Simulation summary

Q: What does DFT-r2SCAN give for SnGe4Pb7 [P3m1]?
A: The volume is 28.6 Å³/atom.

Q: What does PET-OMat-S (machine-learned potential) give for ZrPdSi [Pnma]?
A: The volume is 16.6 Å³/atom.

Q: What does r2SCAN+rVV10 give for Sn2Te3 [R-3m] (remark: doubtful: it relaxed to a cell whose proportions differ from the given one's by over 8%)?
A: The volume is 32.7 Å³/atom.

Q: What does DFT-r2SCAN give for Ta2Nb2MoP5 [P-6m2] (ordering with P-6m2 symmetry, 13% of pairs unlike)?
A: The volume is 15.6 Å³/atom.

Task: estimate the PET-OMat-S+D3(BJ) (machine-learned potential) result for CsAu [Pm-3m] (at 8 GPa).
Answer: volume 28.7 Å³/atom
As measured, CsAu (Pm-3m) at ambient pressure has a volume of 38.60 Å³/atom (293 K, diffraction).

Q: What does PET-OMat-S (machine-learned potential) give for Fe7Pt [Cmmm] (-1% biaxial strain in the (010) plane)?
A: The volume is 12.2 Å³/atom.

Task: estimate the DFT-PBEsol result for Mg3Nb6O11 [P-3m1].
Answer: volume 11.7 Å³/atom
Measurements on it find a volume of 11.80 Å³/atom (diffraction).

Task: estimate the DFT-HSE06 result for LiS [I4/mmm].
Answer: volume 20.7 Å³/atom

Task: estimate the DFT-PBEsol result for ordered Sn2.5Si0.5C2 [Cm] (under 8 GPa).
Answer: volume 15.7 Å³/atom

Q: What does DFT (LDA) give for FePd3 [Pmmn] (spins parallel)?
A: The volume is 13.5 Å³/atom.

Q: What does DFT-r2SCAN give for Cr3W [Immm]?
A: The volume is 12.5 Å³/atom.

Q: What does DFT-HSE06 give for IrPtCu2Al2 [Fmm2]?
A: The volume is 14.5 Å³/atom.

Q: What does DFT-r2SCAN give for Co2Pd2Cu3 [Imm2]?
A: The volume is 12.6 Å³/atom.

Q: What does DFT-PBEsol give for BaGeV2O8 [P-3m1]?
A: The volume is 14.9 Å³/atom.

Q: What does DFT-r2SCAN give for Rh4Co2In2BC [I4/mmm]?
A: The volume is 13.1 Å³/atom.

Q: What does DFT-HSE06 give for V11Mn [Immm] (remark: doubtful: it relaxed to a cell whose proportions differ from the given one's by over 8%)?
A: The volume is 12.8 Å³/atom.

Task: estimate the DFT-PBEsol result for CoAgCu3 [R3m] (-1% (0001) biaxial strain).
Answer: volume 12.2 Å³/atom

Task: estimate the rVV10 result for IrSnS4 [P2/m].
Answer: volume 20.2 Å³/atom

Q: What does DFT-HSE06 give for BeMnO2 [I-42d] (remark: not the ground state)?
A: The volume is 9.6 Å³/atom.

Task: estimate the DFT-HSE06 result for scheelite-type yttrium orthovanadate (under 6 GPa).
Answer: volume 11.3 Å³/atom
Experimentally, YVO4 (I41/amd) at ambient pressure has a volume of 13.28 Å³/atom (diffraction).

Q: What does PET-OMat-S (machine-learned potential) give for CrFe2Ni5 [I4/mmm]?
A: The volume is 11.2 Å³/atom.

Task: estimate the LAK result for PbLaPSe [R3m].
Answer: volume 30.8 Å³/atom

Q: What does DFT-r2SCAN give for TaNb2Cr2N5 [Imm2] (at 10 GPa)?
A: The volume is 9.8 Å³/atom.

Q: What does BEEF-vdW give for ordered Sc4As0.5P0.5Bi3 [Immm] (-1% (100) biaxial strain)?
A: The volume is 25.4 Å³/atom.